Compound	Symmetry	Case	experiment	Functional	Remark	Result
CdHg2S3	Cc	-	-	DFT-r2SCAN	-	calculated band gap 0.33 eV
bismuth scandium oxide (BiSc$_{3}$O$_{6}$)	R-3	-	-	MACE-MPA-0 (machine-learned potential)	-	volume 14.1 Å³ per atom
GaIn$_{3}$P$_{2}$As$_{2}$	Cmm2	-	-	DFT-HSE06	-	energy relative to the Amm2 order -7.003 meV/atom
Si$_{2}$H$_{8}$NO$_{2}$P	P2$_{1}$/c	-	-	r2SCAN+D3(BJ)-ATM	-	calculated smallest direct gap 3.498 eV
Sn$_{2}$Cd$_{3}$SeTe$_{4}$	Imm2	-	-	PET-MAD-S 1.6 (machine-learned potential)	without LO-TO splitting	highest zone-center phonon frequency 133 cm⁻¹
Ga$_{2}$TeSe	Ima2	+1.5% biaxial strain in the (001) plane	-	MACE-MPA-0 (machine-learned potential)	-	volume 27.7 Å³ per atom
BaMn2As2O	P4/mmm	spins up-up-down	-	AM05	-	net magnetic moment 0.38 μB per atom
chalcopyrite cadmium germanium diarsenide	-	-	band gap = 0.53 eV (0 K)	DFT-HSE06	-	calculated band gap 0.48 eV
Ta-W-Co-Al compound TaWCo$_{4}$Al$_{2}$	P4/mmm	-	-	PBEsol+DMFT	-	largest lasting moment of a d shell in the paramagnet 0.518 μB; largest instantaneous moment of a d shell 1.461 μB; mass enhancement of the quasiparticles 1.842
CaSrNI	P-3m1	-	-	DFT-HSE06	-	calculated band gap 3.05 eV
lead zinc selenide (Pb$_{5}$ZnSe$_{6}$)	C2/m	-	-	PET-OMAD-S (machine-learned potential)	-	volume 26.9 Å³ per atom
CO2	Pa-3	at 1.5 GPa	CO2 (Pa-3) at ambient pressure: volume = 14.82 Å³/atom (150 K, diffraction)	PET-OMat-S+D3(BJ) (machine-learned potential)	-	volume 13.4 Å³ per atom